cubic RhCuMnHf (F-43m, No. 216), on the lattice of HfMnIrRh; DFT-PBEsol; density of states within about 0.2 eV of the Fermi level: 0.775 states/eV per atom; mean Fermi velocity: 3.995 10⁵ m/s; spin polarisation near the Fermi level: -10.09 %; largest spin moment on one atom: 3.756 μB
hexagonal SnNiSc (P63mc, No. 186); WC; density of states within about 0.2 eV of the Fermi level: 0.774 states/eV per atom
tetragonal Pt6SiGe (I-42m, No. 121); DFT-r2SCAN; density of states within about 0.2 eV of the Fermi level: 0.249 states/eV per atom
tetragonal AlBN2 (P-4m2, No. 115), +1.5% biaxial strain in the (110) plane, other dimensions held; GLLB-SC; computed band gap: 5.37 eV
rhombohedral Zn5HgS4Te2 (R3, No. 146); HISS; lowest optical phonon at the zone centre (negative if imaginary): 44.98 cm⁻¹
trigonal ZnCd5S6 (P3m1, No. 156); DFT-PBEsol; lowest optical phonon at the zone centre (negative if imaginary): 26.32 cm⁻¹; mean lattice thermal conductivity at 300 K: 8.138 W/(m K); lattice thermal conductivity across the c axis at 300 K: 8.239 W/(m K); mean lattice thermal conductivity at 300 K with a single isotope of each element: 8.457 W/(m K)
monoclinic Cd2Pb2S3Te (Pm, No. 6); PBEsol+U+SOC; computed smallest direct gap: 0.947 eV
TaAs2 (P6422); optB88-vdW; volume: 17.4 Å³/atom
rhombohedral MoB3 (R-3m, No. 166), +1.6% biaxial strain in the (0001) plane; DFT-PBEsol; lowest optical phonon at the zone centre (negative if imaginary): 246.2 cm⁻¹
Cs2LiInF6 (P-3m1); PET-OMAD-S (machine-learned potential); lowest optical phonon at the zone centre (negative if imaginary): 39.21 cm⁻¹
tetragonal CrAu4 (I4/m, No. 87); DFT-r2SCAN (remark: not the ground state); volume: 17.1 Å³/atom
trigonal InGa5P3Bi3 (P3m1, No. 156); r²SCAN+SOC; volume: 26.8 Å³/atom
VPd2Au (P4/mmm); PBEsol+SOC; density of states within about 0.2 eV of the Fermi level: 0.864 states/eV per atom
Y4SiGe3O14 (Pm); DFT-r2SCAN; static permittivity: 9.8
B6Si (R-3m); DFT-HSE06; volume: 9.3 Å³/atom; vs measured: B6Si (Pm-3m): volume 10.06 Å³/atom (diffraction)
hexagonal NiHfP (P-6m2, No. 187), -2.4% biaxial strain in the (0001) plane; DFT-r2SCAN; density of states within about 0.2 eV of the Fermi level: 0.479 states/eV per atom; mean Fermi velocity: 4.778 10⁵ m/s; energy relative to the unstrained cell: 22.93 meV/atom; mean in-plane stress, positive in tension: -11.51 GPa
tetragonal SnPt2Ti2Si (P-4m2, No. 115); DFT-PBEsol; elastic constant C13: 132.0 GPa; elastic constant C33: 232.3 GPa; elastic constant C44: 81.61 GPa; Poisson's ratio (Hill average): 0.320; longitudinal speed of sound in a polycrystal: 5.122 km/s; transverse speed of sound in a polycrystal: 2.636 km/s
orthorhombic Cu5Ge (Cmmm, No. 65); r²SCAN+D3(BJ)-ATM; energy of formation: 0.01 eV/atom
tetragonal Mo2LaSi2C (P4/mmm, No. 123); PET-OMAD-S (machine-learned potential) (remark: without LO-TO splitting); top optical phonon: 582 cm-1
B3 ZnO; DFT-HSE06; lattice constant a: 4.570 Å; density: 5.663 g/cm³; mean distance to the nearest neighbour: 1.979 Å; shortest distance from O to its first shell of neighbours: 1.979 Å; longest distance from O to its first shell of neighbours: 1.979 Å; vs measured: a = 4.47 Å (zinc-blende); ZnO (zincite, P63mc): density 5.68 g/cm³ (from specific gravity)
tetragonal MnCu2SiSe4 (I-42m, No. 121), +1.6% biaxial strain in the (001) plane; DFT (LDA); largest spin moment on one atom: 4.098 μB
Cu3Sn4 (C2/m), +2.25% shear strain between [100] and [010]; HSE12; computed band gap: 0.00 eV
orthorhombic PbNa2Br4 (Cmmm, No. 65); rev-vdW-DF2; energy of formation: -1.52 eV/atom
tetragonal NiHfSrAs2 (I-4m2, No. 119); DFT-HSE06; lowest optical phonon at the zone centre (negative if imaginary): 76.59 cm⁻¹